Sb4O5Br2 in P21/c, free holes | r2SCAN + spin-orbit coupling | (PF/τ)_max (300 K) 12 ×10¹⁰ W/(m K² s) | (PF/τ)_max (600 K) 26 ×10¹⁰ W/(m K² s) | (PF/τ)_max (900 K) 36 ×10¹⁰ W/(m K² s)
NiPdI4 in C2/m | r2SCAN+U+rVV10 | DOS effective mass m*_DOS (holes) 2.9 m₀ | N_V (300 K) 1.3e+20 cm^-3 | separation of the two highest valence bands in the VBM spin channel 0.02 eV
BaHgBe2F8 in C2/m | DFT (r2SCAN) | absolute value of eQV_zz/h at the mercury nucleus 183 MHz | highest NQR transition frequency for Hg 97.7 MHz
2H-MoS2, Ti substitutional on Mo (Ti_Mo) | r2SCAN+rVV10 with HSE06 band edges | ZPL energy for hole capture by the -2 charge state 0.81 eV | d_FC (hole capture, initial charge state -2) 0.01 eV | emission peak energy for radiative hole capture in charge state -2 0.79 eV | luminescence band width at 300 K for capture of a hole by the defect with charge -2 0.06 eV
CeMgCu2 in P63/mmc | DFT (r2SCAN) | EFG asymmetry parameter η at the Mg site 0.04 | EFG asymmetry parameter η at the Cu site 0.26
Ag2SnF6 in P42/mnm | r2SCAN + spin-orbit coupling (remark: The undoped crystal's own electrons and holes change the coefficient by 10 μV/K or more up to 10¹⁸ per cm³ at 900 K, and the second set's often at heavier doping and lower temperature too. Those values hang on the gap, and on giving electrons and holes the same relaxation time. r2SCAN usually makes a gap too narrow. HSE06 gives these bands a gap of 3.17 eV; The holes are so heavy that they may hop rather than move in bands, which the calculation assumes) | intrinsic carrier density at 900 K 1.3e+16 cm^-3
BaLa2ZnO5 in I4/mcm, Y substitutional on Ba (Y_Ba), growth conditions most conducive to defect formation | r2SCAN with HSE06 band edges (remark: further charges may be stable) | formation energy with the Fermi level at midgap 1.56 eV
corundum-type Mg4Nb2O9, Nb antisite on the Mg site (Nb_Mg), 4d position, fractional coordinates 1/3, 2/3, 0.31, growth conditions that best promote this defect | r2SCAN with HSE06 band edges | defect formation energy ΔH_D,q (q = +3, E_F = E_V) -10.03 eV | defect formation energy ΔH_D,q (q = +2, E_F = E_V) -6.53 eV | defect formation energy ΔH_D,q (q = +1, E_F = E_V) -2.80 eV | defect formation energy ΔH_D,q (q = 0, E_F = E_V) 1.58 eV | defect formation energy ΔH_D,q (q = -1, E_F = E_V) 6.19 eV | defect formation energy ΔH_D,q (q = -2, E_F = E_V) 11.41 eV
α-MoSi2, Si 2p3/2 level | hybrid DFT (HSE06) | binding energy with respect to E_F 99.58 eV
double perovskite La2ZnPtO6, Zr substitutional on La (Zr_La) | r2SCAN with HSE06 band edges (remark: further charges may be stable) | ZPL energy for hole capture by the -1 charge state 2.54 eV | d_FC (hole capture, initial charge state -1) 1.05 eV | mean phonon energy ħω for hole capture at q = -1 41 meV | HR factor S, lower limit (h⁺ capture, charge state -1) 25.9 | classical activation barrier to radiationless hole capture at a centre of charge -1 0.52 eV | emission peak energy for radiative hole capture in charge state -1 1.49 eV
W(110)/monolayer SnS | r2SCAN+rVV10 (remark: the sheet didn't stay whole) | out-of-plane spacing between the 2D layer and the electrode 1.892 Å
La4AuZn3 in P4/mmm, Mössbauer signal from 197Au nuclei | DFT (r2SCAN) | quadrupole splitting ΔE_Q of Au -0.65 mm/s | principal EFG component V_zz at the Au site -6.13 ×10²¹ V/m² | EFG asymmetry parameter η at the Au site 0.00
beta-Ga2O3, Nb substitutional on Ga (Nb_Ga), 4i site at (0.34, 0, 0.19), under the growth conditions most favorable for the defect | r2SCAN with HSE06 band edges (remark: further charges may be stable) | formation energy with the Fermi level at midgap -1.30 eV
SrAu2Sn in Pnma | DFT (r2SCAN) | absolute value of eQV_zz/h at the gold nucleus 341 MHz | highest NQR transition frequency for Au 181 MHz
amorphous HfSiO4, Cd on Si's site, mean over sites | hybrid DFT (HSE06) (remark: this method missed its lab check; a learned potential made the glass; only 2 of 6 sites gave a value) | vertical CTL (-1 → 0) vs. VBM 0.18 eV | E_CBM − ε_vert(-1→0) 5.71 eV
Rb2Cu2TiS4 in P42/mcm, using the r²SCAN-relaxed structure | G0W0@HSE06 | calculated E_g 3.15 eV; vs expt.: band gap = 2.19 eV (optical absorption)
ZrTi5Pd6 in Cmmm | DFT (r2SCAN) | Curie–Weiss temperature 177 K
V3CrNi12 in P4/mmm | r2SCAN + spin-orbit coupling | Cr orbital moment for magnetization along the c axis 0.004 Bohr magnetons | chromium orbital moment m_orb for S ∥ a 0.002 Bohr magnetons
BaAu4Al4 in I4/m | DFT (r2SCAN) | absolute value of eQV_zz/h at the gold nucleus 446 MHz | highest NQR transition frequency for Au 225 MHz
Ti3TaFe2 in P4/mmm | DFT (r2SCAN) | mean spins by Hirshfeld partitioning (Fe) 1.01 μB
Ba3ScTi2O8 in P-3m1 | DFT (r2SCAN) | magnetic ordering (Curie) temperature 74 K | width of the magnon spectrum 755 meV
TiNb2Pt in P42/mmc | DFT (r2SCAN) | principal EFG component V_zz at the Pt site -2.69 ×10²¹ V/m² | EFG asymmetry parameter η at the Pt site 0.13
CoIr5 in Cmmm | r2SCAN + spin-orbit coupling | magnetic anisotropy energy density 3.60 MJ/m³ | magnetic anisotropy energy (MAE) 1.9 meV per magnetic atom
Zr4PtAu3 in Cm | DFT (r2SCAN) | principal EFG component V_zz at the Pt site -6.38 ×10²¹ V/m² | EFG asymmetry parameter η at the Pt site 0.54